DFT results

1. HfTi2NbO8 (space group Imm2, No. 44): r2SCAN+rVV10 density of electronic states g(E) within roughly 0.4 eV on either side of the Fermi level 0.349 states/eV per atom, spin polarization near the Fermi level 61.78 %, maximum atom-resolved spin moment 0.353 μB
2. Cs2SnBr4Cl2 (space group I4/mmm, No. 139): GW (G₀W₀@PBE) calculated bandgap 3.6 eV
3. SnGeS4 (space group P-3m1): rev-vdW-DF2 hole effective mass (harmonic mean over directions) 0.907 m_0
4. wurtzite CdS (space group P63mc, No. 186): DFT-PBEsol minimum optical phonon frequency ω_min at the Γ point (imaginary modes negative) 44.09 1/cm
5. LiFeP (space group P4/nmm, No. 129), -3% axial strain in the [001] direction: DFT (r2SCAN) unit cell dimension a 3.693 Å, cell length c 5.667 Å, D_calc 4.029 g cm⁻³, average nearest-neighbour interatomic distance 2.303 Å, d_min(Li–first shell) 2.542 Å, largest Li–ligand distance in the first coordination shell 2.729 Å; vs measured: unstrained LiFeP (tetragonal 111-type, P4/nmm): a = 3.698 Å (300 K, powder XRD)
6. BiNbC2 (space group P63mc, No. 186), at a pressure of 1 GPa: r2SCAN+D3(BJ) hole effective mass (harmonic mean over directions) 0.395 m_0
7. MoGeC2 (space group P3m1, No. 156): PET-OMAD-S (machine-learned potential) ΔHf 0.5 eV atom⁻¹
8. ordered Sc0.75Al0.25N (space group R-3m, No. 166), -1.6% axial strain in the [0001] direction: DFT-PBEsol unit cell dimension a 3.109 Å, cell length c 59.45 Å, D_calc 4.362 g cm⁻³, average nearest-neighbour interatomic distance 2.169 Å, d_min(Al–first shell) 2.107 Å, largest Al–ligand distance in the first coordination shell 2.110 Å
9. CaMn2P2 (space group P-3m1, No. 164), moments aligned ferromagnetically: AM05 net magnetic moment μ 0.7 Bohr magnetons per atom
10. ordered Ge1.5Si1.5N4 (space group Imm2, No. 44): DFT (r2SCAN) (remark: doubtful: it includes the strain energy of another functional's geometry) ΔHf -0.5 eV atom⁻¹
11. ordered Si0.5Ge0.5 (space group P-3m1, No. 164), -1.5% axial strain in the [0001] direction: Tersoff (force field) minimum optical phonon frequency ω_min at the Γ point (imaginary modes negative) 82.80 1/cm
12. MgSiO3 (space group R32, No. 155), +2.4% axial strain in the [1-100] direction: GW (G₀W₀@PBEsol) calculated bandgap 7.3 eV; vs measured: unstrained MgSiO3 (enstatite, Pbca): band gap = 8.8 eV (300 K, normal-incidence specular reflectance)
13. CaZn3O4 (space group R3m, No. 160), uniaxial [11-20] strain of -3.6%, laterally clamped: rigid-ion Morse (force field) total energy per atom referenced to zero strain -9.822 meV per atom, stress along the uniaxial loading direction (positive for tension) 2.686 GPa
14. Co4Cu3 (space group P3m1, No. 156), +4.5% shear, axes [1-100] and [11-20]: DFT-PBE density of electronic states g(E) within roughly 0.4 eV on either side of the Fermi level 0.771 states/eV per atom, spin polarization near the Fermi level -52.69 %, maximum atom-resolved spin moment 1.592 μB
15. ordered Sn0.5Ge0.5O2 (space group Cmmm, No. 65): SCAN ΔHf -1.8 eV atom⁻¹
16. Ti2Ga2SnGe (space group P4mm, No. 99), uniaxial [110] strain of +1%, laterally clamped: DFT-PBEsol average nearest-neighbour interatomic distance 2.654 Å, d_min(Ti–first shell) 2.735 Å, largest Ti–ligand distance in the first coordination shell 2.882 Å
17. BaAl2PbO6 (space group P4/mmm, No. 123): MS2 (remark: doubtful: it includes the strain energy of another functional's geometry) ΔHf -2.3 eV atom⁻¹
18. SrPtGe3 (space group I4mm, No. 107): DFT (r2SCAN) (remark: doubtful: it includes the strain energy of another functional's geometry) ΔHf -0.7 eV atom⁻¹
19. Nb2C (space group P-3m1, No. 164), +2.25% shear, axes [11-20] and [0001]: PET-OMAD-S (machine-learned potential) total energy per atom referenced to zero strain 0.765 meV per atom, shear stress component 0.750 GPa
20. K2TeCl3Br3 (space group R3m): HSE03 calculated bandgap 2.7 eV
21. Sr2HfTaO6 (space group P4/mmm, No. 123): DFT-PBEsol (remark: doubtful: it includes the strain energy of another functional's geometry) ΔHf -3.1 eV atom⁻¹
22. Zr3Mo3Bi2 (space group R32): PET-MAD-S 1.6 (machine-learned potential) volume 20 Å³/atom
23. Ti3Al5 (space group Pmmm, No. 47): DFT-PBEsol volume 16 Å³/atom
24. Hg2BeTe3 (space group P3m1, No. 156): DFT-PBEsol (remark: doubtful: the k-mesh, or the interpolation on it, may be too coarse) Hill shear modulus 15.27 GPa, Young's modulus (Voigt–Reuss–Hill average) 41.19 GPa, elastic modulus C11 62.00 GPa, elastic modulus C12 34.79 GPa, elastic modulus C13 32.47 GPa, elastic modulus C33 88.61 GPa